Calculated properties

We ran HSE06 on YSc2GaC [P4/mmm] (remark: without LO-TO splitting) and found that its ω_max(Γ) is 480 cm⁻¹.
We ran HSE06 on RbCuScF6 [P312] and found that its maximum spin magnetic moment on a single atom is 0.789 μ_B.
When Cu2Sn [P6_3/mmc] is calculated with MS-PBEl, the V/N is 15 A^3/atom.
When α-boric oxide [P3_121] is calculated with LDA, the V/N is 9 A^3/atom. In the lab, it shows a volume of 9.05 Å³/atom (diffraction).
When Co3Cu [P63/mmc] is calculated with PET-OMat-S (machine-learned potential), the V/N is 11 A^3/atom.
When C5H5N3O [P-1] (at 8 GPa) is calculated with rVV10 (remark: without LO-TO splitting), the ω_max(Γ) is 3439 cm⁻¹.
When NaHSe (sodium hydrogen selenide) [P2_1/m] is calculated with HSE06, the E_form is -0.7 eV per atom. Measurements on NaHSe (II, R-3m) find a formation enthalpy of -27.8 kcal/mol.
When BaSrZrTaO6 [P4/nmm] (+0.75% shear, axes [001] and [110]) is calculated with HSE06, the density of states within about 0.4 eV of the Fermi energy is 0.173 states/eV per atom, the strain energy is 0.179 meV/atom and the shear stress τ is 0.540 GPa.
When BeMn2Se2Te [P3m1] is calculated with MACE-MPA-0 (machine-learned potential) (remark: not the ground state), the E_form is -0.4 eV per atom.
We ran OFR2 on TiFeSi2 [Fm-3m] and found that its net spin moment is 0.6 μB/atom.
When TiFe2B4 [Immm] is calculated with MACE-MPA-0 (machine-learned potential), the bulk modulus B is 260 GPa.
We ran PBEsol+DMFT on Fe2Co [P-3m1] ((0001) in-plane biaxial strain of -2.4%) and found that its largest lasting magnetic moment of any d shell in the paramagnetic regime is 1.826 μ_B and its largest instantaneous d-shell moment m_inst is 2.361 μ_B.
We ran HSE06 on In4Al3NP6 [R3m] and found that its calculated minimum direct band gap is 0.305 eV.
When AuAlSnSe4 [C2] (chemically ordered, I-4) is calculated with r2SCAN, the energy at which optical absorption first reaches 10 per micrometre is 1.546 eV, the reflectance at 589 nm is 24.31 %, the refractive index n (λ = 589 nm) is 2.776, the absorption index k at 589 nm is 0.642, the refractive index n (λ = 193 nm) is 2.040 and the absorption index k at 193 nm is 1.763.
We ran PBEsol on ScGe2 (scandium digermanide) [C2/m] and found that its E_form is -0.4 eV per atom.
When USn3 [P4/mmm] ((110) in-plane biaxial strain of +3%) is calculated with HSE06, the density of states within about 0.4 eV of the Fermi energy is 0.448 states/eV per atom.
When MnFeRhGe [F-43m] is calculated with PBEsol, the net spin moment is 1.0 μB/atom.
When Cu2HgSiSeS2Te [Cm] is calculated with r2SCAN, the bulk modulus B is 64 GPa.
When Xe [Im-3m] (at 2 GPa) is calculated with HSE06+D3, the lattice constant a is 4.628 Å, the calculated density is 4.399 g/cc, the average nearest-neighbor distance is 4.008 Å and the mean distance between the xenon site and the 8 closest atoms is 4.008 Å. Measurements on Xe (fcc, Fm-3m) at ambient pressure find a density of 3.78 g/cm³.
We ran PBEsol on KVCl6 [F-43m] (+1% axial strain in the [111] direction) (remark: doubtful) and found that its directionally averaged hole effective mass (harmonic mean) is 1.520 mₑ.
When Hf2Pt6C [Fm-3m] is calculated with HSE06, the density of states within about 0.2 eV of the Fermi energy is 0.450 states/eV per atom.
We ran r2SCAN on BaPtCdGa2 [I-4m2] and found that its V/N is 23 A^3/atom.
When In7GaSb8 [P-4m2] (+1.6% uniaxial strain along [110]) is calculated with r2SCAN, the V/N is 35 A^3/atom.
We ran LDA on W4Se5Te3 [P3m1] ((0001) in-plane biaxial strain of -1%) and found that its strain energy is 2.950 meV/atom and its mean in-plane stress (negative in compression) is -2.244 GPa.
When AlBN2 [P3m1] is calculated with PBEsol (remark: without LO-TO splitting), the ω_max(Γ) is 1019 cm⁻¹.
We ran PBEsol+DMFT on TiV3Co8 [P-4m2] and found that its calculated band-gap energy is 0.0 eV.
We ran HSE06 on Pb4CdSe2Te3 [R3m] and found that its E_form is -0.5 eV per atom.
We ran rev-vdW-DF2 on NbSn3S2Se6 [P3m1] and found that its E_form is -0.5 eV per atom.
We ran r2SCAN-L on Ga5AlP4Sb2 [P3m1] (remark: doubtful: it includes the strain energy of another functional's geometry) and found that its E_form is -0.3 eV per atom.
We ran Tersoff (force field) on SiGe4 [R-3m] ((11-20) in-plane biaxial strain of -1%) and found that its strain energy is 2.564 meV/atom and its mean in-plane stress (negative in compression) is -1.914 GPa.
When Sr3Al [P4/mmm] is calculated with HSE06, the density of states within about 0.2 eV of the Fermi energy is 0.620 states/eV per atom, the average vF is 4.054 10⁵ m/s, the isotropic shear modulus μ (Hill approximation) is 12.02 GPa, the Hill-averaged Young's modulus is 29.32 GPa, the single-crystal elastic constant C11 is 33.02 GPa and the single-crystal elastic constant C12 is 10.40 GPa.
When Ca6SnSiO2 [P4/mmm] ((110) plane strained biaxially by +2.4%, remaining dimensions unchanged) is calculated with HSE06, the calculated band-gap energy is 0.4 eV.